Simulation summary

When cubic AlZrF$_{6}$ [Fm-3m, No. 225] is calculated with DFT (PBE), the maximum local magnetic moment is 0.43 μ_B, the μ_0M_s is 0.09 T and the lowest energy among non-FM spin configurations, referenced to FM is 1 meV per magnetic atom. We ran r2SCAN meta-GGA on CrIr3ZnGa [P4/nmm] and found that its maximum local magnetic moment is 2.53 μ_B, its μ_0M_s is 0.00 T, its absolute spin polarisation at the Fermi level is 0.0 % and its lowest energy among non-FM spin configurations, referenced to FM is -37 meV per magnetic atom. We ran r2SCAN+U+rVV10 on MnPdO4 [P21/c] and found that its maximum local magnetic moment is 2.55 μ_B, its μ_0M_s is 0.00 T and its lowest energy among non-FM spin configurations, referenced to FM is -6 meV per magnetic atom. When hexagonal LiVF$_{3}$ [P6$_{3}$22, No. 182] is calculated with r2SCAN+U, the maximum local magnetic moment is 2.31 μ_B, the μ_0M_s is 0.67 T and the lowest energy among non-FM spin configurations, referenced to FM is 1.1 meV per magnetic atom. When tetragonal K$_{2}$MgCrF$_{6}$ [P4/mmm, No. 123] is calculated with HSE06 hybrid DFT, the maximum local magnetic moment is 3.15 μ_B, the μ_0M_s is 0.00 T and the lowest energy among non-FM spin configurations, referenced to FM is -16 meV per magnetic atom. We ran r2SCAN+rVV10 on trigonal V$_{2}$OCl$_{2}$ [P-3m1, No. 164] and found that its maximum local magnetic moment is 2.08 μ_B, its μ_0M_s is 0.00 T and its lowest energy among non-FM spin configurations, referenced to FM is -336 meV per magnetic atom. We ran r2SCAN meta-GGA on hexagonal ThCo$_{2}$Ni$_{3}$ [P6/mmm, No. 191] and found that its maximum local magnetic moment is 1.46 μ_B, its μ_0M_s is 0.50 T, its absolute spin polarisation at the Fermi level is 58 % and its lowest energy among non-FM spin configurations, referenced to FM is 23 meV per magnetic atom. We ran r2SCANh on β-Fe2O(PO4) [I41/amd] and found that its maximum local magnetic moment is 3.80 μ_B, its μ_0M_s is 0.00 T and its lowest energy among non-FM spin configurations, referenced to FM is -58 meV per magnetic atom. As measured, Fe2O(PO4) (Pnma) has an ordered moment of 4.22 μB (for Fe, the larger of two iron sites, at 12.1 K). When orthorhombic TlFeO2 [Ima2, orthorhombic] is calculated with r2SCAN+U+rVV10, the maximum local magnetic moment is 3.69 μ_B, the μ_0M_s is 0.00 T and the lowest energy among non-FM spin configurations, referenced to FM is -307 meV per magnetic atom. We ran r2SCAN meta-GGA on Cu3MnO5 [C2221] and found that its maximum local magnetic moment is 2.92 μ_B, its μ_0M_s is 0.00 T, its absolute spin polarisation at the Fermi level is 100 % and its lowest energy among non-FM spin configurations, referenced to FM is -34 meV per magnetic atom. When double perovskite Ba$_{2}$LuRuO$_{6}$ is calculated with DFT (PBE), the maximum local magnetic moment is 1.43 μ_B, the μ_0M_s is 0.00 T and the lowest energy among non-FM spin configurations, referenced to FM is -79 meV per magnetic atom. In the lab, Ba2LuRuO6 (Fm-3m) shows an ordered moment of 2.06 μB (powder, for Ru, neutron diffraction). We ran r2SCAN meta-GGA on tetragonal SrLaNi2O4 [I4/mmm, tetragonal] (remark: the magnetic order is undecided) and found that its maximum local magnetic moment is 0.56 μ_B, its μ_0M_s is 0.00 T, its absolute spin polarisation at the Fermi level is 0.0 % and its lowest energy among non-FM spin configurations, referenced to FM is -2 meV per magnetic atom. We ran r2SCAN meta-GGA on orthorhombic LiCaCo$_{2}$B$_{2}$ [Cmmm, No. 65] and found that its maximum local magnetic moment is 0.77 μ_B, its μ_0M_s is 0.23 T, its absolute spin polarisation at the Fermi level is 24 % and its lowest energy among non-FM spin configurations, referenced to FM is 13 meV per magnetic atom. When triclinic Ca$_{2}$CrCl$_{6}$ [P-1, No. 2] is calculated with r2SCAN+rVV10, the maximum local magnetic moment is 3.42 μ_B, the μ_0M_s is 0.00 T and the lowest energy among non-FM spin configurations, referenced to FM is -5 meV per magnetic atom. We ran r2SCAN meta-GGA on MgVN2 [P63/mmc] (remark: the magnetic order is undecided) and found that its maximum local magnetic moment is 0.77 μ_B, its μ_0M_s is 0.00 T, its absolute spin polarisation at the Fermi level is 0.0 % and its lowest energy among non-FM spin configurations, referenced to FM is 0.0 meV per magnetic atom. When triclinic Cs$_{4}$Fe$_{2}$S$_{5}$ [P-1, No. 2] is calculated with r2SCAN+rVV10, the maximum local magnetic moment is 3.38 μ_B, the μ_0M_s is 0.00 T and the lowest energy among non-FM spin configurations, referenced to FM is -359 meV per magnetic atom.